Calculated properties

CaScAu2Ga2 in P-3m1, at 2 GPa; HSE06; calculated energy band gap: 0.00 eV
CaGeSe2 in Pm; optB86b-vdW; calculated energy band gap: 0.85 eV
AlB2P2As in Imm2, under biaxial strain of +1% in the (100) plane, other dimensions fixed; LDA; calculated energy band gap: 0.21 eV
KAg2SbSe4 in I-42m, +1% biaxial strain in the (100) plane; PBEsol; calculated energy band gap: 0.00 eV
ThNCl in P4/nmm; HSE06; calculated energy band gap: 3.65 eV [expt.: band gap = 3.79 eV (UV-vis diffuse reflectance)]
LiBaGaSb2 in I-4m2; PBEsol; calculated energy band gap: 0.00 eV
FeSi2 in P42/mnm; GW (G0W0@HSE06); calculated energy band gap: 1.25 eV [expt.: FeSi2 (Cmce): band gap = 0.87 eV (direct, optical absorption)]
Zr2N in I41/amd, +3% biaxial strain in the (001) plane; HSEsol; calculated energy band gap: 0.00 eV
NiPtCu8 in P4/m; HSE06; calculated energy band gap: 0.00 eV
Al2TiO5 in Cmcm, in the Sc2TiO5 lattice; HISS; calculated energy band gap: 5.20 eV
HgAt2 in P42/nmc; LDA; calculated energy band gap: 0.16 eV
MgPd2 in Fd-3m; LDA; calculated energy band gap: 0.00 eV
Pt3Au6ZnHg2 in Cmm2, -1% biaxial strain in the (100) plane; PBEsol; calculated energy band gap: 0.00 eV
Al5PSb4 in I-4, -1.2% biaxial strain in the (001) plane; HSE06; calculated energy band gap: 1.68 eV
Nb4Co3Ir5 in P2/m; PBEsol; calculated energy band gap: 0.00 eV
BeCd5Te6 in R3; WC; calculated energy band gap: 0.87 eV